Calculated properties

compound; symmetry; method; V/N [A^3/atom]; expt.
MnRhPdZn intermetallic; F-43m, no. 216; DFT-r2SCAN; 14.0; -
P4O6S4; I-4c2, no. 120; r2SCAN+rVV10; 19.0; volume 19.88 Å³/atom (diffraction)
SrRuPF; P4/nmm, no. 129; DFT-r2SCAN; 17.5; -
Na3LiF4 (sodium lithium fluoride); Cmmm, no. 65; DFT-r2SCAN; 11.2; -
Ti3Cu2Zn3 intermetallic; Immm, no. 71; DFT-r2SCAN; 14.3; -
Ca2Pt6Ge3 (calcium platinum germanide); P-62m, no. 189; DFT-r2SCAN; 18.4; -
SrPt3Ge (strontium platinum germanide); Cmcm, no. 63; DFT-r2SCAN; 19.4; -
ScZrMnCo3 intermetallic; R3m, no. 160; DFT-r2SCAN; 14.2; -
SrB2S4; I4/m, no. 87; DFT-r2SCAN; 19.6; SrB2S4 (R-3): volume 21.93 Å³/atom (diffraction)
TlMgTeI; P3m1; r2SCAN+rVV10; 37.1; -
CsHgPuSe3 (cesium mercury plutonium selenide); Cmcm, no. 63; r2SCAN+rVV10; 31.7; -
TiV3Fe4; P4/mmm; DFT-r2SCAN; 12.9; -